compound	symmetry	method	volume [Å³ per atom]	measured
Cu(NO$_{3}$)$_{2}$ (copper nitrate)	Cmc2$_{1}$	r2SCAN+U+rVV10	12.9	Cu(NO3)2 (Pmn21): volume = 12.92 Å³/atom (diffraction)
KHf$_{2}$Se$_{4}$	P2$_{1}$/m	r2SCAN+rVV10	27.9	-
YCuP$_{2}$S$_{6}$	P2$_{1}$	DFT (r2SCAN)	22.6	-
Ag2GaTe3	Imm2	DFT (r2SCAN)	30.7	-